According to LDA, orthorhombic SrTaNb2O6 in Amm2 has a volume per atom of 12.2 Å^3/atom.
At the rSCAN level, cubic YB6 in Pm-3m shows a volume per atom of 9.7 Å^3/atom.
At the r²SCAN level, hexagonal Ta3Al3C5 in P6_3/mmc shows a volume per atom of 11.1 Å^3/atom.
According to PBEsol+D3, cubic Na3SbS4 has a volume per atom of 21.9 Å^3/atom. Experiment gives Na3SbS4 (P-421c) a volume of 23.39 Å³/atom (diffraction).
According to r²SCAN, tetragonal Ge2ZrSiN4 in I-4 has a volume per atom of 14.3 Å^3/atom.
At the GGA-PBE level, tetragonal Sr2TiVO6 in P4/mmm ((100) biaxial strain, ε = +0.8%) shows a volume per atom of 12.1 Å^3/atom.
According to GGA-PBE, CrWN2 in P-3m1 (-1% uniaxial strain along [0001]) (remark: doubtful) has a volume per atom of 9.2 Å^3/atom.
At the PET-OMAD-S (machine-learned potential) level, rhombohedral Mg2AsBr in R-3m ((10-10) biaxial strain, ε = +1%) shows a volume per atom of 22.7 Å^3/atom.
According to r²SCAN, orthorhombic Ge3SSe2 in Immm has a volume per atom of 21.3 Å^3/atom.
At the SevenNet-l3i5 (machine-learned potential) level, tetragonal Ba2FeNbO6 in P4/mmm (P4/mmm atomic arrangement with 33% mixed pairs) (remark: not the ground state) shows a volume per atom of 14.0 Å^3/atom.
At the MACE-MPA-0 (machine-learned potential) level, monoclinic ScGaAl2O6 in Cm shows a volume per atom of 10.2 Å^3/atom.
At the GGA-PBE level, tetragonal La2WO6 in I-42m ((001) biaxial strain, ε = -2%) shows a volume per atom of 16.6 Å^3/atom. In experiments on unstrained La2WO6 (Pmn21), the volume is 15.04 Å³/atom (298 K, diffraction).
At the r²SCAN level, C40 TaSi2 in P6422 shows a volume per atom of 14.4 Å^3/atom. Measurements on it find a volume of 14.47 Å³/atom (diffraction).
At the PET-MAD-S 1.6 (machine-learned potential) level, tetragonal ordered Sn0.0625Ge0.0625Si0.875 in P-42m (uniaxial [100] strain of -1.5%) shows a volume per atom of 21.0 Å^3/atom.
At the CHGNet 0.3.0 (machine-learned potential) level, rhombohedral Li4CoZnIn2 in R3m ((10-10) biaxial strain, ε = -1.6%) shows a volume per atom of 15.5 Å^3/atom.
At the GGA-PBE level, orthorhombic ordered Mg0.75Zn0.25S in Cmmm (at 6 GPa) shows a volume per atom of 16.6 Å^3/atom.
At the rev-vdW-DF2 level, GeSiC2 in P-6m2 (at 6 GPa) shows a volume per atom of 13.1 Å^3/atom.
According to MACE-MPA-0 (machine-learned potential), cubic NbAg3 in Pm-3m has a volume per atom of 18.5 Å^3/atom.
At the MACE-MPA-0 (machine-learned potential) level, tetragonal Lu8O8STe3 in P4/mmm shows a volume per atom of 17.1 Å^3/atom.
At the PET-OMAD-S (machine-learned potential) level, monoclinic NbW6 in C2/m ((001) biaxial strain, ε = +2%) shows a volume per atom of 16.3 Å^3/atom.
At the GGA-PBE level, tetragonal Ti2Ta2Ni2C in I-4m2 shows a volume per atom of 13.7 Å^3/atom.
At the GGA-PBE level, hexagonal RhCo in P-6m2 ((0001) biaxial strain, ε = +2%) shows a volume per atom of 13.2 Å^3/atom.
At the GGA-PBE level, hexagonal ordered W0.5Mo0.5Ru3 in P-6m2 (uniaxial [0001] strain of -2%) shows a volume per atom of 14.1 Å^3/atom.
At the PET-OMat-S (machine-learned potential) level, HfWN2 in P-6m2 (+1.5% uniaxial strain along [1-100]) shows a volume per atom of 11.2 Å^3/atom.